Simulation summary

Crystal	Symmetry	Case	Method	Remark	Result	measured
AgAu$_3$Cu$_2$	No. 12	-	LDA	-	density of electronic states g(E) within roughly 0.4 eV on either side of the Fermi level 0.269 states/eV per atom	-
ordered Sn$_{1.5}$Ge$_{0.5}$CPb	No. 160	-	r²SCAN	-	density of electronic states g(E) within roughly 0.4 eV on either side of the Fermi level 0.309 states/eV per atom; highest zone-center phonon frequency of the computed cell 717.5 cm⁻¹	-
YCo3NiSn	P2/m	-	r²SCAN	-	density of electronic states g(E) within roughly 0.4 eV on either side of the Fermi level 0.726 states/eV per atom; spin polarisation near the Fermi level -32.13 %; highest zone-center phonon frequency of the computed cell 294.2 cm⁻¹; max. atomic spin moment m$_s$ 1.900 μB; mixing energy relative to YNi$_4$Sn and YCo$_4$Sn in the Cmmm structure 28.69 meV atom⁻¹	-
NiPt	No. 12	-	HSE06	-	density of electronic states g(E) within roughly 0.4 eV on either side of the Fermi level 0.292 states/eV per atom; spin polarisation near the Fermi level -8.30 %; max. atomic spin moment m$_s$ 1.171 μB	Ni0.5Pt0.5 (alloy, Fm-3m): ordered moment 0.28 μB (for Ni, magnetic diffuse neutron scattering)
Mo$_2$Si$_8$TaW	No. 47	-	HSEsol	-	density of electronic states g(E) within roughly 0.4 eV on either side of the Fermi level 0.168 states/eV per atom	-
B2 RuZr	-	-	HSEsol	-	density of electronic states g(E) within roughly 0.4 eV on either side of the Fermi level 0.206 states/eV per atom; highest zone-center phonon frequency of the computed cell 239.2 cm⁻¹	-
Bi$_2$Ca$_3$In$_6$Sb	No. 12	-	SOGGA	-	density of electronic states g(E) within roughly 0.4 eV on either side of the Fermi level 0.440 states/eV per atom	-
ordered Ta$_{0.5}$Nb$_{0.5}$Pt	No. 12	-	HSE06	-	density of electronic states g(E) within roughly 0.4 eV on either side of the Fermi level 0.608 states/eV per atom; arithmetic mean of the Voigt and Reuss shear moduli 110.9 GPa; isotropic Young's modulus in the Voigt–Reuss–Hill (VRH) scheme 291.3 GPa; highest zone-center phonon frequency of the computed cell 231.8 cm⁻¹; mixing energy relative to NbPt and TaPt in the Pmma structure -7.777 meV atom⁻¹; Poisson's ratio (Voigt–Reuss–Hill average) 0.313	-
Ta$_2$H (ditantalum hydride)	No. 141	-	HSE06	-	density of electronic states g(E) within roughly 0.4 eV on either side of the Fermi level 0.419 states/eV per atom	-
Se$_3$TeTiW	No. 156	-3% biaxial strain in the (0001) plane	r²SCAN+D3(BJ)	-	density of electronic states g(E) within roughly 0.4 eV on either side of the Fermi level 0.393 states/eV per atom; elastic strain energy 21.23 meV atom⁻¹; avg. in-plane stress (+ = tension) -4.743 GPa	-
C$_5$Nb$_4$SiW$_2$	No. 156	-	AM05	-	density of electronic states g(E) within roughly 0.4 eV on either side of the Fermi level 0.547 states/eV per atom	-
Ba$_3$HfP$_6$Ti$_2$	No. 12	-	TM	-	density of electronic states g(E) within roughly 0.4 eV on either side of the Fermi level 0.279 states/eV per atom; mixing energy relative to BaTiP$_2$ and BaHfP$_2$ in the R-3m structure 6.974 meV atom⁻¹	-
TiSi (titanium monosilicide)	No. 63	-	LDA	-	density of electronic states g(E) within roughly 0.4 eV on either side of the Fermi level 0.438 states/eV per atom	-
Co$_9$Ta$_2$Ti	No. 164	+3% biaxial strain in the (0001) plane, other dimensions held	LDA	-	density of electronic states g(E) within roughly 0.4 eV on either side of the Fermi level 1.394 states/eV per atom	-
Ba2HfZrAu4Ga4	Imm2	-	BEEF-vdW	-	density of electronic states g(E) within roughly 0.4 eV on either side of the Fermi level 0.487 states/eV per atom; mixing energy relative to BaHfAu$_2$Ga$_2$ and BaZrAu$_2$Ga$_2$ in the P-6m2 structure -0.034 meV atom⁻¹	-
Mo4Cr	P-1	-	r²SCAN	-	density of electronic states g(E) within roughly 0.4 eV on either side of the Fermi level 0.665 states/eV per atom	-
Ir$_3$NiRu$_2$Sc$_6$	No. 12	+3% uniaxial strain along [010]	r²SCAN+SOC	-	density of electronic states g(E) within roughly 0.4 eV on either side of the Fermi level 0.345 states/eV per atom; elastic strain energy 9.447 meV atom⁻¹; longitudinal stress in uniaxial tension (+) or compression (−) 6.076 GPa	-
BaRhSiGe2	Fmm2	-	BEEF-vdW	-	density of electronic states g(E) within roughly 0.4 eV on either side of the Fermi level 0.454 states/eV per atom; mixing energy relative to BaRhGe$_3$ and BaRhSi$_3$ in the I4mm structure 18.32 meV atom⁻¹	-
GaNb	No. 11	-	HSE06	-	density of electronic states g(E) within roughly 0.4 eV on either side of the Fermi level 0.220 states/eV per atom	-
AlB2-type MgB2	P6/mmm	-	WC	-	density of electronic states g(E) within roughly 0.4 eV on either side of the Fermi level 0.227 states/eV per atom	-
C$_3$SSe$_2$Y$_6$	No. 12	+1.5% biaxial strain in the (001) plane, other dimensions held	PBEsol	-	density of electronic states g(E) within roughly 0.4 eV on either side of the Fermi level 0.154 states/eV per atom; elastic strain energy 6.777 meV atom⁻¹; avg. in-plane stress (+ = tension) 3.688 GPa	-
CN$_5$Nb$_6$	No. 164	-	HSE06	-	density of electronic states g(E) within roughly 0.4 eV on either side of the Fermi level 0.336 states/eV per atom	-
Ir$_7$PdSi$_4$	No. 121	-	HSE06	-	density of electronic states g(E) within roughly 0.4 eV on either side of the Fermi level 0.428 states/eV per atom; arithmetic mean of the Voigt and Reuss shear moduli 71.61 GPa; isotropic Young's modulus in the Voigt–Reuss–Hill (VRH) scheme 197.3 GPa; C11 509.8 GPa; C12 149.4 GPa; C13 145.4 GPa	-
B$_2$GaN$_2$Sb	No. 156	-	LDA	-	density of electronic states g(E) within roughly 0.4 eV on either side of the Fermi level 0.154 states/eV per atom	-
Al$_2$Pd$_9$Sn	No. 164	-	LDA	-	density of electronic states g(E) within roughly 0.4 eV on either side of the Fermi level 0.698 states/eV per atom	-
Bi$_3$Mn$_6$SSe$_2$	No. 12	-	PBEsol	not the ground state	density of electronic states g(E) within roughly 0.4 eV on either side of the Fermi level 0.581 states/eV per atom; spin polarisation near the Fermi level -12.54 %; arithmetic mean of the Voigt and Reuss shear moduli 35.04 GPa; isotropic Young's modulus in the Voigt–Reuss–Hill (VRH) scheme 92.08 GPa; highest zone-center phonon frequency of the computed cell 362.0 cm⁻¹; max. atomic spin moment m$_s$ 3.440 μB	-
Cd6SeTe3S2	C2	-	r²SCAN	-	density of electronic states g(E) within roughly 0.4 eV on either side of the Fermi level 0.116 states/eV per atom	-
PbGeTe4	I422	-	r²SCAN	-	density of electronic states g(E) within roughly 0.4 eV on either side of the Fermi level 0.183 states/eV per atom; highest zone-center phonon frequency of the computed cell 176.4 cm⁻¹	-
PTeY$_2$	No. 12	-	r²SCAN+rVV10	-	density of electronic states g(E) within roughly 0.4 eV on either side of the Fermi level 0.343 states/eV per atom	-
brownmillerite-type Ca$_2$Co$_2$O$_5$	No. 46	-	PBEsol	not the ground state	density of electronic states g(E) within roughly 0.4 eV on either side of the Fermi level 0.640 states/eV per atom; spin polarisation near the Fermi level -46.46 %; max. atomic spin moment m$_s$ 2.480 μB	-
Pt4S2Se5Te	P3m1	+1.5% biaxial strain in the (0001) plane, other dimensions held	sX-LDA	-	density of electronic states g(E) within roughly 0.4 eV on either side of the Fermi level 0.237 states/eV per atom	-
La3Y3Zn3AlTl2	Imm2	-	PBEsol	-	density of electronic states g(E) within roughly 0.4 eV on either side of the Fermi level 0.804 states/eV per atom	-